Simulation summary

We ran MACE-MPA-0 (machine-learned potential) on CdMn₃Se₄ [P3m1, #156] (remark: without LO-TO splitting) and found that its highest phonon wavenumber at q = 0 (without LO–TO splitting) is 201 cm^-1.
We ran DFT-PBE on TaW [R3̄m, #166] and found that its mean density of states in a window of roughly ±0.4 eV centred on E_F is 0.735 states/eV per atom and its energy relative to the ordered Cmmm structure is -7.492 meV per atom.
We ran DFT-PBEsol on Pb₂SnTiO₆ [P4/mmm, #123] (at p = 3 GPa) and found that its cell volume per atom is 12.6 Å³/atom.
When vacancy-ordered double perovskite cesium hexachlorostannate (under biaxial strain of -2% in the (110) plane) is calculated with DFT-PBE (remark: doubtful), the directional harmonic mean hole mass ⟨1/m_h*⟩⁻¹ is 2.100 mₑ.
We ran PW91 on HfV₂TiO₈ [Cmm2, #35] (in the unit cell of HfNb₂TiO₈) and found that its mean density of states in a window of roughly ±0.4 eV centred on E_F is 0.403 states/eV per atom, its spin polarization ratio near the Fermi energy is 97.73 % and its highest spin moment of any atom is 0.985 μ_B.
When RhCo₃ [P6̄m2, #187] is calculated with DFT-PBE, the net magnetic moment μ is 1.43 μ_B/atom.
We ran PBE+D3(BJ) on InGa₃Te₂Se₂ [P3m1, #156] and found that its cell volume per atom is 28.3 Å³/atom.
We ran MACE-MPA-0 (machine-learned potential) on scandium tantalate (ScTaO₄) [Pbcn, #60] and found that its bulk modulus K is 194 GPa.
When ordered Sn₀.₅Ge₀.₅ [P6₃mc, #186] (-2.4% uniaxial strain parallel to [0001]) is calculated with DFT (LDA), the computed E_g is 0.00 eV.
We ran DFT-r2SCAN on trigonal barium disilicide and found that its lowest optical phonon frequency at Γ (imaginary shown as negative) is 138.6 cm^-1.
When In₂AlPSb₂ [I4̄m2, #119] (in the unit cell of In₂AlAsSb₂) is calculated with SCAN, the computed direct band gap is 0.314 eV.
We ran PBE0@PBE on ordered GaSe₀.₂₅S₀.₇₅ [P3m1, #156] (ε_biax = +1.5% in the (0001) plane, all other strains zero) and found that its computed direct band gap is 2.534 eV.
We ran MACE-MPA-0 (machine-learned potential) on BaBe₃O₄ [P6̄2c, #190] and found that its ΔE_f is -2.83 eV atom⁻¹.
We ran DFT-PBEsol on PdNiSi [P6̄2m, #189] (remark: doubtful: it includes the strain energy of another functional's geometry) and found that its ΔE_f is -0.69 eV atom⁻¹.
We ran PBE+D3(BJ) on PtSSe [P-6m2] and found that its lowest optical phonon frequency at Γ (imaginary shown as negative) is -208.0 cm^-1.
When Co₃Ni₂Si₁₀ [C2/m, #12] (under biaxial strain of -1.5% in the (001) plane) is calculated with DFT-PBEsol, the mean density of states in a window of roughly ±0.4 eV centred on E_F is 0.196 states/eV per atom, the elastic strain energy is 5.608 meV per atom and the average of the two in-plane principal stresses (tension taken as positive) is -4.768 GPa.
We ran HSE06@PBE on PbSi₄C₇ [P6̄, #174] and found that its computed direct band gap is 0.733 eV.
When zinc thiogallate (ZnGa₂S₄) [Ama2, #40] is calculated with PBE0 (remark: doubtful: it includes the strain energy of another functional's geometry), the energy relative to the ordered I4̄ structure is 21.09 meV per atom.
When CaGe₄S₅ [I4/mmm, #139] is calculated with DFT-PBEsol, the density is 4.102 g/cm3, the average nearest-neighbor distance is 2.627 angstrom, the a-axis lattice constant is 3.824 angstrom, the c-axis length is 27.18 angstrom and the avg. NN distance at the Ca site (6 neighbors) is 2.744 angstrom.
When Cd2ZnSTe2 [P3m1] is calculated with MACE-MPA-0+D3(BJ) (machine-learned potential), the cell volume per atom is 29.7 Å³/atom.
We ran DFT-PBE on a 2D sheet of SrBi₂O₄ and found that its electron effective mass m* is 0.79 mₑ.
When Ni₃Cu₃Sn₂ [R3̄m, #166] (at p = 15 GPa) is calculated with DFT-PBE, the a-axis lattice constant is 4.148 angstrom, the c-axis length is 20.33 angstrom, the density is 9.931 g/cm3, the average nearest-neighbor distance is 2.494 angstrom, the min. Cu–1NN distance is 2.458 angstrom and the longest Cu–X distance (X = first-shell neighbor) is 2.911 angstrom.
We ran DFT-PBEsol on CsMn2P2 [I4/mmm] (+0.8% biaxial strain in the (001) plane) and found that its cell volume per atom is 20.6 Å³/atom. As measured, unstrained CsMn2P2 (I4/mmm) has a volume of 23.87 Å³/atom (diffraction).
We ran MACE-MPA-0 (machine-learned potential) on Hf₂TaC₃ [C2/m, #12] (C2/m configuration, 50% heteroatomic pairs) and found that its ΔE_f is -0.94 eV atom⁻¹.
When Sn5MgO6 [P4mm] is calculated with r2SCAN+D3(BJ), the density is 5.711 g/cm3, the average nearest-neighbor distance is 2.154 angstrom, the a-axis lattice constant is 3.820 angstrom, the c-axis length is 14.23 angstrom and the avg. NN distance at the Mg site (4 neighbors) is 1.962 angstrom.
We ran DFT-r2SCAN on rhodochrosite (manganese carbonate) [R3̄c, #167] and found that its cell volume per atom is 10.2 Å³/atom. Measurements on MnCO3 (R-3c) find a volume of 10.32 Å³/atom (diffraction).
When Mn2CoCuSb2 [P-4m2] (+3% biaxial strain in the (100) plane) is calculated with MACE-MPA-0 (machine-learned potential), the cell volume per atom is 18.4 Å³/atom.
We ran PBE+D3(BJ) on ordered Sn₀.₂₅Ge₀.₇₅ [R3m, #160] and found that its cell volume per atom is 26.3 Å³/atom.
When a sheet of Sb4Ga2Se6Te3 is calculated with PBE+D3 (remark: doubtful), the conduction band minimum below the vacuum level is 4.34 eV.
When Fe₂CuNi [P3m1, #156] is calculated with MACE-MPA-0 (machine-learned potential) (remark: without LO-TO splitting), the highest phonon wavenumber at q = 0 (without LO–TO splitting) is 240 cm^-1.
We ran DFT-PBE on CrPtS₄ [P2/m, #10] (+0.75% uniaxial strain parallel to [001]) and found that its net magnetic moment μ is 0.41 μ_B/atom.
We ran DFT-PBE on Ca₆AuMg [C2/m, #12] (in the unit cell of Ca₆AuAl) and found that its mean density of states in a window of roughly ±0.2 eV centred on E_F is 1.172 states/eV per atom.